At the DFT (r2SCAN) level, the Sc3In2GaN6(100) surface in C2/m, #12 (9.7 Å film) shows an electron affinity of 4.12 eV. According to DFT (LDA), Zn substituting for Al in GaAlO3 in R32 (25% Zn) has a net spin magnetisation per cell of 1 μ_B and a max. atomic spin moment ms of 0.112 μ_B. At the DFT (PBE) level, Ga substituting for Pb in SnPbSTe in R3m, #160 (1 in 7) shows an a-axis length of 4.366 angstrom, a unit cell dimension c of 21.50 angstrom, an average distance from the impurity site to the 3 nearest atoms of 2.919 angstrom and a relative change in volume per atom of -3.577 %. According to DFT (PBE), SnSi5C6 in Pm, #6 has a volume per atom of 11.4 Å3/atom. According to LAK, InHF2 in P4/mmm has a computed bandgap energy of 2.04 eV. At the DFT (PBEsol) level, cubic perovskite SrNbO3 in Pm-3m, #221 shows a volume per atom of 12.9 Å3/atom. When SrNbO3 (Pnma) is measured, the volume is 13.07 Å³/atom (diffraction). At the SevenNet-l3i5+D3(BJ) (machine-learned potential) level, BiSbSeTe2 in R3m, #160 shows an incompressibility of 35 GPa. According to PBE+D3(BJ), an isolated sheet of SrSbSe2F in P4/nmm, #129 (1 layer) has an ionization potential (IP) of 4.79 eV. According to DFT (PBEsol), ordered Ga0.75Al0.25Sb in P3m1, #156 has an E_form of -0.12 eV per atom. At the DFT (r2SCAN) level, B4N2AsP in P1, #1 shows a near-Fermi-level density of states (DOS, window half-width ≈ 0.4 eV) of 0.112 states/eV per atom. At the optB88-vdW level, TaNbO5 in Immm, #71 shows a computed largest energy gap near the Fermi level of 1.703 eV and a computed E_LUMO − E_HOMO of 1.703 eV. At the PBE+D3(BJ) level, TiSnSe4 in P2/m, #10 shows an a-axis length of 5.798 angstrom, a lattice parameter b of 3.643 angstrom, a unit cell dimension c of 6.599 angstrom, a density of 5.748 g/cc, a mean nearest-neighbor separation of 2.595 angstrom and a β angle of the conventional unit cell of 90.39 °.